DFT results

Compound & Symmetry & Case & experiment & Functional & Remark & Highest optical phonon frequency at Γ [cm^-1] \\
\hline
hexagonal barium oxide & P6$_3$/mmc & - & BaO (Fm-3m): highest zone-centre phonon 146 cm⁻¹ (infrared TO mode) & PBEsol & without LO-TO splitting & 263 \\
orthorhombic Ag5 Ni1 & Cmmm & +1.5% biaxial strain in the (001) plane, other dimensions held & - & EAM (force field) & without LO-TO splitting & 174 \\
rhombohedral hafnium diselenide & R-3m & - & - & r2SCAN+D3(BJ) & without LO-TO splitting & 221 \\
NbPtGe & P21/m & - & - & HSE06 & without LO-TO splitting & 263 \\
cubic Nb1 Pt3 & Pm-3m & +0.5% biaxial strain in the (001) plane & - & PBEsol & without LO-TO splitting & 168 \\
monoclinic In1 Lu1 Rb2 S4 & P2/m & - & - & SevenNet-l3i5 (machine-learned potential) & without LO-TO splitting & 271 \\
CrB-type niobium monoboride & - & +0.8% biaxial strain in the (001) plane & - & PBEsol & without LO-TO splitting & 630 \\
hexagonal Al$_4$SiC$_4$ & - & +2% uniaxial strain along [1-100] & - & PBEsol & without LO-TO splitting & 890 \\
KAu2SbSe4 & I-42m & on the lattice of KAg2SbSe4 & - & PBEsol & without LO-TO splitting & 215 \\
rhombohedral H2 Hf1 Se1 & R3m & -2.25% biaxial strain in the (0001) plane & - & r2SCAN & without LO-TO splitting & 1501 \\
tetragonal B1 Ga1 Li2 O4 & I-4 & - & - & r2SCAN & without LO-TO splitting & 869 \\
orthorhombic Cu2 Ge1 S2 Te1 & Imm2 & +1% uniaxial strain along [010] & - & r2SCAN & without LO-TO splitting & 362 \\
CdHgS2 & C2 & - & - & r2SCAN & without LO-TO splitting & 329 \\
Ag3Si2 & R-3m & - & - & r2SCAN & without LO-TO splitting & 257 \\
cubic In1 Ni2 Ta1 & Fm-3m & - & - & SOGGA & without LO-TO splitting & 204 \\
rhombohedral B1 Ga4 N1 P4 & R3m & - & - & PET-OMAD-S (machine-learned potential) & without LO-TO splitting & 710 \\